| Compound | Symmetry | System | Functional | Remark | Result | experiment |
|---|---|---|---|---|---|---|
| HfSiC2 | R3m | +1% uniaxial strain along [0001] | PBEsol | doubtful | orientationally averaged effective hole mass (harmonic average) 1.246 m_e | - |
| CHfNW | P3m1 | lattice parameters set to NbWCN values | PBE | - | electronic density of states near the Fermi level (within about 0.2 eV) 0.354 states/eV per atom; mean Fermi speed 3.701 10⁵ m/s | - |
| β-B₂Mo | - | +1.5% (0001) biaxial strain | PBEsol | - | volume per atom 9.2 Å^3/atom | unstrained B2Mo (P6/mmm): volume = 8.36 Å³/atom (diffraction) |
| ringwoodite (Mg₂O₄Si) | - | - | PET-OMAD-S (machine-learned potential) | - | volume per atom 9.4 Å^3/atom | volume = 9.36 Å³/atom (diffraction) |
| Sr2ZnP2 | I4/mmm | - | PET-MAD-S 1.6 (machine-learned potential) | - | lowest optical phonon frequency at Γ (imaginary shown as negative) 58.36 cm-1 | - |
| AlN₂Sc | P3m1 | +1.2% (0001) biaxial strain | PBEsol | - | unit-cell parameter a 3.367 Å; unit-cell parameter c 5.015 Å; calculated density 3.371 g/cm^3; average nearest-neighbor distance 1.945 Å; minimum distance from Al to its nearest neighbors 1.884 Å; longest Al bond length in the first coordination shell 1.992 Å | - |
| AgCuIrRu | P4mm | - | PBE | - | electronic density of states near the Fermi level (within about 0.2 eV) 0.652 states/eV per atom | - |
| Al₂Cu | P4/mmm | - | r²SCAN | - | volume per atom 15.9 Å^3/atom | Al2Cu (I4/mcm): volume = 14.96 Å³/atom (diffraction) |
| orthorhombic SiS2 | Ibam | +1.2% biaxial strain in the (100) plane | LDA | - | theoretical band-gap energy 2.33 eV | - |
| cubic AsB | - | - | LDA | - | average electron effective mass 0.29 m_e | - |
| AgAl₃ | Pm3̄m | - | PET-OMAD-S (machine-learned potential) | - | aggregate compressional wave velocity VP 5.308 km/s; vt (polycrystal) 2.629 km/s; Debye temperature (elastic) 346.2 K | - |
| MoRu | R3̄m | - | r²SCAN | - | in-plane ρ0 × λ (⊥ c) 4.181 10⁻¹⁶ Ω m²; bulk resistivity × MFP, c direction 6.277 10⁻¹⁶ Ω m² | - |